Simulation summary

r²SCAN+D3(BJ)-ATM gives Sn₂HfS₃Se₃ (P3m1) a lowest optical phonon frequency at Γ (imaginary shown as negative) of 17.13 1/cm, an average high-frequency dielectric constant of 7.828 and a mean long-wavelength refractive index of 2.798.

PET-OMat-S (machine-learned potential) gives ordered AgBSe₀.₅Te₁.₅ (C2) (+1.5% biaxial strain parallel to (001)) a mean atomic volume of 23.6 Å^3/atom.

r2SCAN predicts that SrCa₂Ga₄ (Immm) (+2.4% biaxial strain parallel to (001)) has a unit cell dimension a of 4.350 Å, a unit-cell edge length b of 4.736 Å, a c-axis length of 18.32 Å, a crystal density of 3.932 g/cm³, an average nearest-neighbor distance of 2.846 Å and a strain component in the direction normal to (001) of -1.611 %.

HSE06 gives delta-AuSn (P6₃/mmc) (uniaxially strained by +3% along [11̄00], zero transverse strain) a density of states within about 0.2 eV of the Fermi energy of 0.323 states/eV per atom, a mean carrier speed at the Fermi energy of 11.50 10⁵ m/s, a strain energy Es of 5.922 meV per atom and a σ (uniaxial, tension positive) of 2.637 GPa.

MACE-MPA-0 (machine-learned potential) predicts that CoNi₃Pt₂ (P3m1) has a G_Hill of 76.10 GPa, an E_Hill of 204.5 GPa, a c11 of 376.7 GPa, a c12 of 172.8 GPa, a c13 of 141.8 GPa and a c33 of 311.0 GPa.

PBEsol gives IrRhZnGa (F4̄3m) a density of states within about 0.2 eV of the Fermi energy of 0.248 states/eV per atom and a mean carrier speed at the Fermi energy of 9.009 10⁵ m/s.

HSE06 predicts that ZrV₃P₂ (I4mm) has a density of states within about 0.2 eV of the Fermi energy of 0.484 states/eV per atom, a G_Hill of 82.44 GPa, an E_Hill of 217.1 GPa, a c11 of 244.1 GPa, a c12 of 205.6 GPa and a c13 of 129.9 GPa.

LAK gives GePb₃ (I4̄2d) a formation energy per atom of 0.14 eV/atom.

r2SCAN predicts that alpha-nickel sulphide (P6₃/mmc) has a lowest optical phonon frequency at Γ (imaginary shown as negative) of 96.81 1/cm.

RPA@r²SCAN predicts that CaPdCu₂ (R3m) has a formation energy per atom of -0.24 eV/atom.

PBEsol predicts that Ba₂LuAuO₆ (Fm3̄m) has a mean atomic volume of 14.1 Å^3/atom.

optB88-vdW predicts that Li₂LaAlO₄ (I4̄2m) (+0.8% biaxial strain parallel to (110)) has a mean atomic volume of 11.6 Å^3/atom.

PBEsol gives LaAg₅ (F4̄3m) a mean atomic volume of 19.7 Å^3/atom.

MACE-MPA-0 (machine-learned potential) gives Pd₅SnGe (P4/mmm) (remark: without LO-TO splitting) an ω_max(Γ) of 224 1/cm.

SG4 predicts that ordered Ba₀.₅Sr₁.₅CoPdN (Fmmm) has a theoretical band gap of 0.00 eV.

PBEsol predicts that L10 NiFe has a net magnetic moment μ of 1.60 μB per atom. Experiment gives Fe0.5Ni0.5 (alloy, Fm-3m) a saturation moment per atom of 1.65 μB (magnetisation).